First-principles data

| Formula | Symmetry | Case | Functional | Remark | Volume [Å³/atom] | measured |
|---|---|---|---|---|---|---|
| YScCu2Ga2 | P-3m1, no. 164 | at 3 GPa | vdW-DF3-opt1 | - | 16.8 | - |
| Cd2Mg2S3Se | R3m, no. 160 | - | r2SCAN meta-GGA | - | 24.9 | - |
| 10H-SiC | P3m1, no. 156 | at 4 GPa | HSE06 hybrid DFT | - | 10.1 | SiC (P3m1) at ambient pressure: volume = 10.34 Å³/atom (diffraction) |
| CdTlAs3O6 | R3 | - | MACE-MPA-0 (machine-learned potential) | - | 20.8 | - |
| Ba2SnPbO6 | Fm-3m, no. 225 | - | DFT (PBEsol) | - | 14.8 | - |
| LiScO2 | I-42d | - | DFT (PBEsol) | - | 12.2 | - |
| NbMo5Pt2 | P-4m2, no. 115 | - | BEEF-vdW | - | 16.1 | - |
| ZnZr3 | Cmcm, no. 63 | - | optB88-vdW | - | 20.7 | - |
| Cs2GeF2Cl4 | I4/mmm, no. 139 | +3% biaxial strain in the (001) plane | DFT-LDA | - | 26.0 | - |
| Hf2ZrN | Immm, no. 71 | - | r2SCAN meta-GGA | - | 17.7 | - |
| Sn3Si5 | R3m, no. 160 | at 4 GPa | HSE06 hybrid DFT | - | 24.0 | - |
| Na2YBiO4 | P2/m | at 5 GPa | OFR2 | - | 13.4 | - |
| PdZn | P213, no. 198 | - | r2SCAN+rVV10 | - | 14.2 | PdZn (P4/mmm): volume = 14.06 Å³/atom (diffraction) |
| Ca2HfZrSbP3 | Pm, no. 6 | +0.5% biaxial strain in the (001) plane | PET-MAD-S 1.6 (machine-learned potential) | - | 22.9 | - |
| In2GaAlP4 | Pm | - | PET-OMAD-S (machine-learned potential) | - | 22.8 | - |
| CdI2-type HfSe2 | - | - | DFT-LDA | - | 23.2 | - |
| Li2Nb2Se3S | P3m1, no. 156 | -1.5% uniaxial strain along [11-20] | HSE06 hybrid DFT | - | 17.1 | - |
| HfV3P2 | I4mm, no. 107 | +0.75% biaxial strain in the (110) plane | MS-B86bl | - | 14.1 | - |
| MgScTi2N | P4/mmm, no. 123 | - | r2SCAN meta-GGA | - | 15.7 | - |
| CoPt2Sn | P4/mmm, no. 123 | - | DFT-LDA | not the ground state | 14.6 | - |
| Li3H3I2ClBr3 | Cm, no. 8 | - | r2SCAN meta-GGA | - | 25.9 | - |
| Au2S | P21/m, no. 11 | - | DFT (PBEsol) | - | 20.6 | Au2S (Pn-3m): volume = 21.09 Å³/atom (diffraction) |
| AuCu | Pmma, no. 51 | - | r2SCAN meta-GGA | - | 14.5 | AuCu (P4/mmm): volume = 14.39 Å³/atom (diffraction) |
| Ta2CrIr | P4/mmm, no. 123 | - | SevenNet-0 (machine-learned potential) | - | 15.6 | - |